Benchmark for Tl3AsO4 (P63)

### Lattice constant a
| source | value | notes |
|---|---|---|
| HSE06 hybrid DFT | 9.113 Å | calculated |
| DFT (PBEsol) | 8.664 Å | calculated |
| DFT (PBE) | 9.116 Å | calculated |
| r2SCAN meta-GGA | 8.738 Å | calculated |
| expt. | 8.526 Å | single crystal, 298 K, single-crystal X-ray diffraction |

### Lattice constant c
| source | value | notes |
|---|---|---|
| r2SCAN meta-GGA | 5.206 Å | calculated |
| DFT (PBEsol) | 5.175 Å | calculated |
| HSE06 hybrid DFT | 5.278 Å | calculated |
| DFT (PBE) | 5.366 Å | calculated |
| expt. | 5.238 Å | single crystal, 298 K, single-crystal X-ray diffraction |